Simulation summary

compound & space group & method & volume [Å³ per atom] & expt. \\
\hline
LiCa3AlAs2Se2 & P2/m & r2SCAN+rVV10 & 23 & - \\
SmNiGa4 & Cmcm & r²SCAN & 17 & - \\
RbAl7O2N6 & Cmc21 & r2SCAN+rVV10 & 11 & - \\
TaVO2F6 & Amm2 & r2SCAN+rVV10 & 12 & - \\
Rb2Cu2HfSe4 & P42/mcm & r²SCAN & 27 & - \\
Zr2CN & I41/amd & r²SCAN & 13 & - \\
Zn3BeAlAsS4 & P1 & r²SCAN & 19 & - \\
Al24Ge5TcO48 & P2/m & PBE0 & 10 & - \\
Sr2Bi & I4/mmm & r²SCAN & 40 & volume 36.98 Å³/atom (diffraction) \\
Ta2Ru2SnTe & I-42d & r²SCAN & 19 & - \\
Nb4CN4 & I4/m & r²SCAN & 12 & - \\
HgZn6Ga2S9Cl2 & Imm2 & r2SCAN+rVV10 & 21 & - \\
K2CuHgInS4 & C2/c & r²SCAN & 26 & - \\
Co6ZnGa5 & P-3m1 & r²SCAN & 12 & - \\
RbPd2Ge2 & I4/mmm & r2SCAN+rVV10 & 24 & - \\
Ca3Zn4 & Immm & r²SCAN & 24 & - \\
Hf6Ga2Pb3C3 & R-3m & r²SCAN & 19 & - \\
Ba2Ag2O5 & P42/m & r²SCAN & 17 & - \\
Cs2RbBi2Ta3O12 & P21/m & r2SCAN+rVV10 & 19 & - \\
Hf3TeSe & I4mm & PBEsol & 22 & - \\
La2ZnGeO2 & P63/mmc & r²SCAN & 19 & - \\
KAlW2O8 (potassium aluminum double tungstate) & R-3m & r²SCAN & 19 & - \\
Ca2Al2Ge2Te & P3m1 & r2SCANh & 25 & - \\
Ni2Pt & I4/mmm & r²SCAN & 12 & - \\